First-principles data

formula; symmetry; method; remark; result; lab value
Sr8Mn2FeN8; C2/m; r2SCAN; the magnetic order is undecided; magnetic moment 0.16 μB per atom; -
Ba2Sn; Fm-3m; r2SCAN+rVV10; -; volume 48.8 Å³ per atom; -
IrGe; P6_3mc; r2SCAN; -; "density 13.92 g/cm³; energy above competing phases 13 meV/atom; cohesive energy 5.82 eV/atom; states at Fermi level 0.36 per eV per atom"; -
KLiMnTe2; I-4m2; r2SCAN+rVV10; -; volume 28.9 Å³ per atom; -
tetradymite-type Bi2TeSe2; -; HSE06; -; "calculated least direct gap 1.20 eV; calculated band gap with spin-orbit coupling 0.18 eV"; Bi2TeSe2 (alloy, R-3m): band gap 0.25 eV (ARPES at 10-80 K)
Na3SbO4; P2/c; HSE06; -; magnetic moment 0.00 μB per atom; -
PdSnF8; C2/m; r2SCAN; -; magnetic moment 0.00 μB per atom; -
BeHF; I-4m2; r2SCAN; -; formation energy -1.74 eV per atom; -
SbSeI (antimony selenoiodide); Pnma; diffusion Monte Carlo on cohesion (with LDA's fixed nodes, against r2SCAN+rVV10); -; correction by diffusion Monte Carlo to the cohesive energy -0.18 eV per atom; -
Ir2Sn; Pnma; PBE; -; "density 16.94 g/cm³; energy above competing phases 192 meV/atom; cohesive energy 5.89 eV/atom; states at Fermi level 0.54 per eV per atom"; -
NaFeO2 (sodium ferrite); I-42d; PBE; -; volume 13.7 Å³ per atom; NaFeO2 (Pna21): volume 13.60 Å³/atom (diffraction)
RbRa3Co4O12; Pmm2; r2SCAN+U; the crystal is unstable; energy to give off O2 -0.63 eV per molecule; -
LiFeCoGe; F-43m; PBE; -; formation energy -0.17 eV per atom; -
double perovskite Ba2CoMoO6; -; r2SCAN; -; magnetic moment 0.00 μB per atom; -
U5O13; Pbcm; r2SCAN+U; -; volume 15.6 Å³ per atom; -
Mn2VF6; P42/mnm; r2SCAN; -; "largest atomic moment 4.23 μB; magnetisation 0.00 T; lead of parallel spins over the best other order -21.4 meV per magnetic atom"; -
YSc2CNCl2; P2/m; a learned potential, on a structure that the potential relaxed and DFT didn't; -; "volume by a learned potential, on a structure that it relaxed and DFT didn't 16.99 Å³ per atom; formation energy by a learned potential, on a structure that it relaxed and DFT didn't -1.818 eV per atom; energy above rivals by a learned potential, on a structure that it relaxed and DFT didn't 100 meV per atom"; -
M'-lutetium tantalate; -; r2SCANh; -; calculated band gap 5.56 eV; -
Eu2MoO4S2; I-42m; r2SCAN; -; magnetic moment 0.00 μB per atom; -
CuHgSbTeSe2; Cmc2_1; r2SCAN+rVV10; -; formation energy -0.13 eV per atom; -
Ni3In2Se2; R-3m; derived from the RPA on formation and cohesion (on PBEsol's orbitals); -; formation energy per Se atom by the RPA -1.21 eV; -
T-yttrium niobate; -; r2SCAN+rVV10; -; volume 12.2 Å³ per atom; YNbO4 (C2/c): volume 12.22 Å³/atom (diffraction)
LuHfTaO6; P-6; r2SCAN; -; magnetic moment 0.00 μB per atom; -
LiCuF4; P21/c; r2SCAN; -; magnetic moment 0.00 μB per atom; -
Rb4Na6Cd2O7; R-3; r2SCAN; -; volume 20.0 Å³ per atom; -
Ti3AlO; Pm-3m; r2SCAN; -; volume 13.8 Å³ per atom; -
CrH3 (chromium trihydride); R-3c; r2SCAN; -; "density 2.87 g/cm³; energy above competing phases 97 meV/atom; cohesive energy 2.53 eV/atom"; -
Ba2Cr3RuAs4; C2/m; r2SCAN; -; volume 22.5 Å³ per atom; -
CsKFe4O7; P63mc; r2SCAN; -; volume 15.4 Å³ per atom; -
Ca3(CN2)Te2; C2/m; r2SCAN; -; magnetic moment 0.00 μB per atom; -
defect pyrochlore silver antimonate; -; r2SCAN; -; magnetic moment 0.00 μB per atom; -
GdRuSiH; P4/nmm; r2SCAN; -; volume 15.2 Å³ per atom; -